Simulation summary

Compound  Symmetry  experiment  Functional  Calculated band gap [eV]
trigonal CI2La2  P-3m1, #164  -  r2SCAN+D4  0.5
monoclinic rubidium tantalum tungsten nitride (RbTaWN4)  Pc, #7  -  DFT-HSE06  2.5
orthorhombic Cu3NbS2Se2  Cmm2, #35  -  r2SCAN+rVV10  1.6
TlI-type stannous sulfide  -  SnS (alpha-SnS, orthorhombic Pnma): band gap = 1.05 eV  evGW0  0.6
orthorhombic intermetallic SrCaHg  Pnma, #62  -  DFT-HSE06  0.0
hexagonal calcium lanthanum indium bromide (CaLaInBr6)  P-6, #174  -  DFT-HSE06  3.3
orthorhombic calcium gallium arsenide (Ca5Ga2As6)  Pbam, #55  -  DFT-HSE06  0.7
skutterudite Ir2Se3Sn3  -  -  DFT-HSE06  1.1